Simulation summary

Formula & Symmetry & Theory & Remark & Theoretical E$_g$ [eV] & experiment \\
\hline
C$_{10}$H$_{14}$Cl$_4$N$_4$Zn & C2/c, no. 15 & DFT-HSE06 & - & 4.00 & - \\
NpYK$_2$Se$_4$ & P2/m, no. 10 & DFT-HSE06 & - & 1.58 & - \\
double perovskite YBa$_2$SbO$_6$ & - & GW (G0W0@r²SCAN) & - & 6.34 & - \\
Ga$_6$Ba$_5$F$_2$ & P$\bar{3}$c1, no. 165 & DFT-HSE06 & - & 0.88 & - \\
AgPmSrTe$_3$ & P2$_1$/m, no. 11 & DFT-HSE06 & 4f levels left out & 1.15 & - \\
ZnBaOS & Pca2$_1$, no. 29 & DFT-HSE06 & - & 3.06 & ZnBaOS (Cmcm): optical gap 3.9 eV (give or take 0.3, at an unstated temperature, by diffuse-reflectance spectroscopy) \\
Te$_6$O$_{11}$Br$_2$ & Cmcm, no. 63 & DFT-HSE06 & - & 3.68 & - \\
Ca$_2$Tl$_3$SbO$_6$ & C2/m, no. 12 & DFT-r2SCAN & - & 1.37 & - \\
CuNi$_3$ & Cmmm, no. 65 & DFT-r2SCAN & - & 0.00 & - \\
BiHoLi$_3$Sb & P3m1, no. 156 & DFT-HSE06 & 4f levels left out & 0.10 & - \\
RuNiBi$_2$O$_8$ & Cmmm, no. 65 & DFT-HSE06 & - & 0.87 & - \\
RbLuO2 & P63/mmc & DFT-r2SCAN & - & 4.03 & - \\
Al$_2$MnSi & P6$_3$/mmc, no. 194 & DFT-r2SCAN & - & 0.00 & - \\
Ga$_3$RbCs & I4/mmm, no. 139 & DFT-HSE06 & - & 0.25 & - \\
CoAcSbO$_6$ & C2, no. 5 & DFT-HSE06 & - & 3.13 & - \\
Zr$_2$HfN & Immm, no. 71 & DFT-r2SCAN & - & 0.00 & - \\
TlP2 & P21/c & DFT-HSE06 & - & 0.50 & - \\
La3AgFe4O12 & Pm & DFT-HSE06 & - & 0.00 & - \\
SnSi2O6 & C2/c & DFT-HSE06 & - & 5.26 & - \\
C$_4$H$_9$N$_9$O$_5$ & P$\bar{1}$, no. 2 & DFT-HSE06 & - & 2.66 & - \\
YbRh2Si2 & I4/mmm & DFT-HSE06 & - & 0.00 & band gap 0 eV (a metal, no gap) \\
NiCsH$_3$ & P6$_3$/mmc, no. 194 & DFT-r2SCAN & - & 1.23 & - \\
CrO(OH) & R3m & r²SCAN+U+rVV10 & - & 3.10 & CrO(OH) (phase not stated): optical gap 3.0 eV (n-type inner layer of passive film on Cr, pH 8.5 buffer, photocurrent spectroscopy) \\
EuK$_3$Sb$_2$O$_6$ & P$\bar{3}$m1, no. 164 & DFT-HSE06 & - & 2.72 & - \\
RhPSe & Pmn2$_1$, no. 31 & DFT-HSE06 & - & 0.56 & - \\
C$_6$H$_4$Au$_2$Cl$_6$N$_2$S$_2$ & C2/c, no. 15 & DFT-HSE06 & - & 2.44 & - \\
TaMnO$_4$ & P$\bar{1}$, no. 2 & GW (G0W0@r²SCAN) & - & 2.32 & - \\
Bi$_3$La$_6$SbAs$_2$ & C2/m, no. 12 & DFT-HSE06 & - & 0.00 & - \\
Sr$_2$O$_2$H$_2$ICl & P3m1, no. 156 & DFT-HSE06 & - & 4.38 & - \\
Zr$_4$AmGd$_3$O$_{14}$ & R$\bar{3}$m, no. 166 & DFT-HSE06 & - & 3.44 & - \\
La$_6$N$_3$S$_4$Br & Pnma, no. 62 & DFT-HSE06 & - & 2.21 & - \\
SnSbSe$_2$ & P2$_1$/m, no. 11 & DFT-HSE06 & - & 0.00 & - \\